Calculated properties

With r²SCAN, we obtain for cubic La<sub>3</sub>Sc<sub>5</sub>O<sub>12</sub> (Ia-3d) a computed E<sub>g</sub>^dir of 4.17 eV.
Calculations on Sc4V2O9 (P-3c1) with r2SCAN+U yield a computed E<sub>g</sub>^dir of 1.50 eV.
With r²SCAN, we obtain for monoclinic SrMoO<sub>4</sub> (P2<sub>1</sub>/c) a computed E<sub>g</sub>^dir of 4.68 eV.
Calculations on LaCuZnP2 (P3m1) with r²SCAN yield a computed E<sub>g</sub>^dir of 0.99 eV.
With r²SCAN, we obtain for CdSO₄ (Cmcm, No. 63) a computed E<sub>g</sub>^dir of 4.15 eV.
With r²SCAN, we obtain for LiAuS (Fddd) a computed E<sub>g</sub>^dir of 1.79 eV and a computed band gap with SOC of 1.47 eV.
With r2SCAN+rVV10, we obtain for monoclinic BiSe<sub>2</sub> (C2/m) a computed E<sub>g</sub>^dir of 0.51 eV and a computed band gap with SOC of 0.15 eV.
Experimentally, BaF2 (Fm-3m) has a smallest direct gap of 11.0 eV (far-UV reflectance). Calculations on orthorhombic BaF<sub>2</sub> with r²SCAN yield a computed E<sub>g</sub>^dir of 7.75 eV.
With r²SCAN, we obtain for Ba2LaAsO6 (Fm-3m) a computed E<sub>g</sub>^dir of 4.58 eV.
Calculations on tetragonal BiZnO<sub>2</sub>F (P4mm) with r2SCAN+rVV10 yield a computed E<sub>g</sub>^dir of 2.87 eV and a computed band gap with SOC of 1.22 eV.
Calculations on monoclinic Fe(SeO<sub>4</sub>)F (C2/c) with r2SCAN+U yield a computed E<sub>g</sub>^dir of 2.81 eV.
With r²SCAN, we obtain for orthorhombic Sr<sub>4</sub>(CN<sub>2</sub>)N<sub>2</sub> (Pnma) a computed E<sub>g</sub>^dir of 1.66 eV.
Calculations on orthorhombic CaScO(BO<sub>3</sub>) (Pnma) with r²SCAN yield a computed E<sub>g</sub>^dir of 4.83 eV.
With r2SCAN+rVV10, we obtain for trigonal Mn<sub>2</sub>PS<sub>6</sub> (P-31m) a computed E<sub>g</sub>^dir of 0.46 eV.
With r²SCAN, we obtain for orthorhombic Ba<sub>5</sub>Ir<sub>2</sub>O<sub>10</sub> (C222<sub>1</sub>) a computed E<sub>g</sub>^dir of 0.29 eV.
Measurements on Pr4O4Se3 (Amm2) find a band gap of 1.87 eV (diffuse reflectance). Calculations on orthorhombic Pr<sub>4</sub>O<sub>4</sub>Se<sub>3</sub> (Amm2) with r²SCAN (remark: 4f levels left out) yield a computed E<sub>g</sub>^dir of 1.77 eV.